marcasite-type RuSb2 (space group Pnnm), neutral Sb-on-Ru antisite, under -2.4% of biaxial strain in the (001) plane, 24-atom cell, Sb-rich; PBEsol (remark: doubtful: it includes the strain energy of another functional's geometry); E$_{f}$: 2.07 eV
Ag5 Ba1 (space group P6/mmm), zinc-on-silver substitution (6-fold site), under -0.8% of biaxial strain in the (0001) plane, 6.67% Zn; PBEsol; density of states within about 0.4 eV of the Fermi energy: 0.439 states/eV per atom
3R-MoSSe (space group R3m), two-dimensional crystal, 3 layers; PBE+D3(BJ) (remark: doubtful); IP: 3.93 eV
In1 N2 Sc1 (space group R-3m); PBEsol; a: 3.248 angstrom; c lattice constant: 15.55 angstrom
Ca1 Si1 Sr1 (0 1 0) (space group Pnma), 7.3 Å film; PBEsol (remark: doubtful: the gap is so narrow that the bands may be crossed or inverted); calculated band gap: 0.12 eV
AlH3 (space group Pnnm), (010) surface, 7.3 Å film; HSE03 (remark: doubtful: the cells may differ in a second way, such as a distortion that only some of them made, so their differences needn't come from the stated change); calculated E$_{g}$ (direct): 3.639 eV [observed: bulk AlH3 (R-3c): optical gap 3.72 eV (powder, UV-vis diffuse reflectance absorption edge)]
silicon(IV) oxide (space group C222$_{1}$); PET-MAD-S 1.6 (machine-learned potential); cell volume per atom: 14.8 Å3/atom [observed: volume 15.08 Å³/atom (diffraction)]
HfZrTiN3 (space group P3m1); PBE; density of states within about 0.4 eV of the Fermi energy: 0.353 states/eV per atom